Calculated properties

[PET-OMat-S (machine-learned potential)] Co₄SiGe₃ in R3, No. 146, (0001) in-plane biaxial strain of +1%: volume = 12.2 Å³/atom
[PBE+D3(BJ)] ScNbSe4 in P-6m2, -1.2% biaxial strain in the (0001) plane: volume = 21.8 Å³/atom
[PBE+U] Ca₄VNbO₈ in Cmmm, No. 65: volume = 13.4 Å³/atom
[GGA-PBEsol] Zn₂In₂O₅ in P6₃/mmc, No. 194, (0001) in-plane biaxial strain of +3%: strain normal to the (0001) plane = -2.594 %
[r²SCAN] WTaS3Te, sheet: mean distance to the nearest neighbour = 2.474 Å, height between the outermost atoms = 3.477 Å, lattice constant a = 3.362 Å, lattice constant b = 5.813 Å, mean distance from the Ta site to its 6 nearest neighbours = 2.517 Å
[GGA-PBE] CaRhO₂S in P4/mmm, No. 123: density of states within about 0.2 eV of the Fermi level = 1.014 states/eV per atom
[GGA-PBE] InAlO3 in I4/mcm (remark: doubtful): hole mass (harmonic mean over directions) = 2.377 m_e
[LAK] Sr2HfRuO6 in C2/m: density of states within about 0.2 eV of the Fermi level = 0.281 states/eV per atom, spin polarisation near the Fermi level = -100 %, largest spin moment on one atom = 1.442 μB
[GGA-PBEsol] Cs2CuInCl6 in P-3m1: mean electron mass = 0.65 m_e
[GGA-PBEsol] NaGa₄ in I4/mmm, No. 139, ε = +1% along [001], all other strain components zero: theoretical band gap = 0.00 eV
[r²SCAN] HfRhGe in P-62m, No. 189, (10-10) in-plane biaxial strain of +3%: volume = 16.8 Å³/atom
[GGA-PBEsol] Ti2ZrSe6, sheet: energy of formation = -1.16 eV/atom
[GGA-PBE] hcp Y in P63/mmc: volume = 32.8 Å³/atom; vs observed: volume = 33.79 Å³/atom (diffraction)
[mBJ] rhombohedral AgBiSe₂: theoretical band gap = 0.75 eV; vs observed: AgBiSe2 (P-3m1): band gap = 0.6 eV (at an unstated temperature)
[GGA-PBE] Pb4S3Se in R-3m, at 1.5 GPa: lattice constant a = 4.245 Å, lattice constant c = 41.60 Å, density = 7.703 g/cm³, mean distance to the nearest neighbour = 2.992 Å, shortest distance from S to its first shell of neighbours = 2.981 Å, longest distance from S to its first shell of neighbours = 2.984 Å
[PW91] V₂WTiO₈ in Pm, No. 6: theoretical band gap = 0.00 eV
[PBE0@PBE] AlB₃N₄ in P-4m2, No. 115, (110) in-plane biaxial strain of -1.5%: theoretical smallest direct gap = 5.397 eV
[PET-OMat-S (machine-learned potential)] Zn₃STe₂ in P3m1, No. 156: bulk modulus = 48 GPa
[GGA-PBEsol] MoMn in Cmmm, +1% uniaxial strain along [100], other dimensions held: density of states within about 0.2 eV of the Fermi level = 0.991 states/eV per atom, mean Fermi velocity = 4.255 10⁵ m/s, spin polarisation near the Fermi level = 38.51 %, largest spin moment on one atom = 1.575 μB, energy relative to the unstrained cell = 1.258 meV/atom, uniaxial stress, positive in tension = 3.142 GPa
[GGA-PBE] SrPd2Ga2 in I4/mmm: elastic constant C33 = 77.40 GPa, elastic constant C44 = 26.21 GPa, Poisson's ratio (Hill average) = 0.400, longitudinal speed of sound in a polycrystal = 3.409 km/s, transverse speed of sound in a polycrystal = 1.395 km/s, elastic Debye temperature = 170.9 K
[GGA-PBEsol] Co₂Al₅ in P6₃/mmc, No. 194, (0001) in-plane biaxial strain of +0.8%: volume = 13.6 Å³/atom; vs observed: unstrained Co2Al5 (P63/mmc): volume = 13.67 Å³/atom (diffraction)
[r²SCAN] RbCdSb in P4/nmm, No. 129, (001) in-plane biaxial strain of -1.2%: lowest optical phonon at the zone centre (negative if imaginary) = 29.44 cm⁻¹
[rSCAN] CuAgO in F-43m, No. 216: mean Fermi velocity = 1.243 10⁵ m/s
[GGA-PBE] TiO₂ in P4₂/nmc, No. 137, cell parameters taken from ZrO₂ (remark: without LO-TO splitting): top optical phonon = 547 cm-1; vs observed: unstrained TiO2 (P42/mnm): highest zone-centre phonon = 828 cm⁻¹ (300 K, polarised Raman)
[GGA-PBE] ZrSi₃O₈ in C2/m, No. 12: volume = 9.2 Å³/atom
[PBE0] CaSrTi2O6 in Amm2: theoretical smallest direct gap = 4.650 eV
[PET-OMat-S (machine-learned potential)] CaPbH₄ in P-6m2, No. 187 (remark: without LO-TO splitting): top optical phonon = 1021 cm-1
[DFT-LDA] CoC2N2S2, sheet, +3% biaxial strain in its plane: net moment = 0.14 μB/atom
[GGA-PBEsol] Ti₂TaNbN₄ in R3m, No. 160: density of states within about 0.2 eV of the Fermi level = 0.427 states/eV per atom
[EAM (force field)] Ta in Im-3m: volume = 18.0 Å³/atom; vs observed: volume = 18.06 Å³/atom (diffraction)
[DFT-LDA] Pd₂Pt₂GeSi in P-6m2, No. 187: volume = 14.1 Å³/atom
[GGA-PBE] LaAlO3 in P3m1: volume = 13.8 Å³/atom; vs observed: LaAlO3 (Pm-3m): volume = 11.11 Å³/atom (diffraction)